First-principles data

Task: estimate the GW (G₀W₀@PBEsol) result for trigonal SnSi$_3$C$_4$ in P3m1 ((0001) in-plane biaxial strain of +2.25%, no out-of-plane cell relaxation).
Answer: computed band gap 1.95 eV

Q: What does PBE+D4 give for monoclinic Au$_2$BiSbTe$_4$ in Cc?
A: The computed band gap is 0.00 eV.

Task: estimate the GW (G₀W₀@PBE) result for 2H-ScCuO2 in P63/mmc (+1.6% biaxial strain in the (0001) plane).
Answer: computed band gap 3.56 eV
When unstrained ScCuO2 (phase not stated) is measured, the band gap is 3.5 eV.

Q: What does SCAN give for trigonal LiTi$_3$Se$_6$ (lithium titanium selenide) in P-3m1?
A: The computed band gap is 0.00 eV.

Task: estimate the DFT (r2SCAN) result for cubic CaTiO$_3$ (calcium titanium oxide) in Pm-3m (with the lattice vectors of CaZrO$_3$).
Answer: computed band gap 1.88 eV
Measurements on unstrained CaTiO3 (orthorhombic perovskite, Pnma) find a band gap of 3.62 eV (powder, 300 K, UV-vis diffuse reflectance).

Task: estimate the DFT (PBEsol) result for Ge5Si9 in Imm2 (+3.38% shear strain between [100] and [001]) (remark: doubtful: the gap is so narrow that the bands may be crossed or inverted).
Answer: computed band gap 0.10 eV

Q: What does DFT (r2SCAN) give for rhombohedral In$_4$GaN$_5$ (indium gallium nitride) in R3m (remark: doubtful: so small a gap may close between the k-points)?
A: The computed band gap is 0.07 eV.
When Ga0.2In0.8N (alloy, P63mc) is measured, the band gap is 0.98 eV (film, 10 K, photoluminescence).

Task: estimate the DFT (PBE) result for a two-dimensional (2D) nanosheet of Nb$_2$Se$_3$S (biaxially strained in plane by +2.25%).
Answer: computed band gap 0.00 eV

Task: estimate the DFT-LDA result for hexagonal Cd$_3$B$_2$Sn$_3$C$_2$ in P-6m2 (+0.8% isotropic strain within the (0001) plane).
Answer: computed band gap 0.00 eV

Q: What does DFT (PBEsol) give for tetragonal Gd-La-Ag-Sn compound GdLaAg$_4$Sn$_4$ in P4mm (-1% isotropic strain within the (110) plane)?
A: The computed band gap is 0.00 eV.

Task: estimate the SCC-DFTB (tight binding) result for Si in I-43m (at 2 GPa).
Answer: computed band gap 2.78 eV
In experiments on Si (diamond structure, Fd-3m) at ambient pressure, the band gap is 1.12 eV.

Q: What does PBE+D3(BJ) give for AsNbO4 in Pmn21 (-1.2% uniaxial strain along [001])?
A: The computed band gap is 2.61 eV.

Q: What does DFT (PBE) give for monoclinic Ge$_3$Si$_3$N$_8$ in C2 (-1.2% isotropic strain within the (010) plane)?
A: The computed band gap is 2.84 eV.

Q: What does DFT (PBEsol) give for a two-dimensional (2D) nanosheet of In$_8$Te$_2$Se$_5$S (uniaxial ΔL/L$_0$ = -1.5% along the in-plane direction orthogonal to a shortest lattice vector)?
A: The computed band gap is 1.60 eV.

Q: What does PBEsol0 give for orthorhombic ZrTi$_3$O$_8$ (zirconium titanium oxide) in Cmmm (-2.4% isotropic strain within the (010) plane)?
A: The computed band gap is 4.22 eV.

Q: What does HSE06@PBE give for Al2GaInS6 in R3?
A: The computed band gap is 2.64 eV.